Calculated properties

We ran r2SCAN meta-GGA on hexagonal LaAgZn3 in P63/mmc, no. 194 and found that its mean atomic volume is 20.2 A^3/atom.
When rhombohedral Y2Ru3Pd in R-3m, no. 166 is calculated with r2SCAN meta-GGA, the mean atomic volume is 17.9 A^3/atom.
When orthorhombic SrAg6Zn6 in Immm, no. 71 is calculated with r2SCAN meta-GGA, the mean atomic volume is 17.2 A^3/atom.
When orthorhombic CsEuZnSe3 in Cmcm, no. 63 is calculated with r2SCAN+rVV10, the mean atomic volume is 30.8 A^3/atom.
When orthorhombic PdPt3Cu2 in Fddd, no. 70 is calculated with r2SCAN meta-GGA, the mean atomic volume is 14.1 A^3/atom.
When Zr5SiBi3 in P63/mcm is calculated with r2SCAN meta-GGA, the mean atomic volume is 22.1 A^3/atom.
We ran r2SCAN+U on orthorhombic BaLa2CoO5 in Immm, no. 71 and found that its mean atomic volume is 15.6 A^3/atom.
We ran r2SCAN meta-GGA on monoclinic Pd2Pt3Ge2 in C2/m, no. 12 and found that its mean atomic volume is 15.6 A^3/atom.
We ran r2SCAN meta-GGA on cubic CaAgAu4 in F-43m, no. 216 and found that its mean atomic volume is 19.8 A^3/atom.
When triclinic CsNiP in P-1, no. 2 is calculated with r2SCAN+rVV10, the mean atomic volume is 30.0 A^3/atom.
We ran r2SCAN meta-GGA on trigonal TiPd7Cu4 in P-3m1, no. 164 and found that its mean atomic volume is 13.9 A^3/atom.
When double perovskite strontium copper tungstate is calculated with r2SCAN meta-GGA, the mean atomic volume is 12.4 A^3/atom. Experimentally, it has a volume of 12.40 Å³/atom (diffraction).
When tetragonal CrAuAl2 in P4/mmm, no. 123 is calculated with r2SCAN meta-GGA, the mean atomic volume is 15.0 A^3/atom.
We ran r2SCAN+rVV10 on C4H6N2O4 in P-1 and found that its mean atomic volume is 8.6 A^3/atom. As measured, it has a volume of 9.08 Å³/atom (150 K, diffraction).
When orthorhombic Tl2Ca2O5 in Cmc21, no. 36 is calculated with r2SCAN meta-GGA, the mean atomic volume is 14.1 A^3/atom.
We ran r2SCAN+rVV10 on NpI3Cl in Cmcm and found that its mean atomic volume is 41.2 A^3/atom.
When trigonal RbAgSO4 in P31c, no. 159 is calculated with r2SCAN meta-GGA, the mean atomic volume is 17.2 A^3/atom.
When cubic AmPd2 in Fd-3m, no. 227 is calculated with r2SCAN meta-GGA, the mean atomic volume is 19.3 A^3/atom.
We ran r2SCAN+rVV10 on orthorhombic LiNpBr4 in Imma, no. 74 and found that its mean atomic volume is 31.2 A^3/atom.
When Sr3Co2RuO9 in P1 is calculated with r2SCAN+U, the mean atomic volume is 11.9 A^3/atom.
When orthorhombic Ni6Rh5Cu in Cmmm, no. 65 is calculated with r2SCAN meta-GGA, the mean atomic volume is 12.2 A^3/atom.
When tetragonal BaAg3Sn in I4mm, no. 107 is calculated with r2SCAN meta-GGA, the mean atomic volume is 26.1 A^3/atom.
When monoclinic MnZr5N6 in C2/m, no. 12 is calculated with r2SCAN meta-GGA, the mean atomic volume is 11.9 A^3/atom.
When CrTiCl6 in C2/c is calculated with r2SCAN+U+rVV10, the mean atomic volume is 23.4 A^3/atom.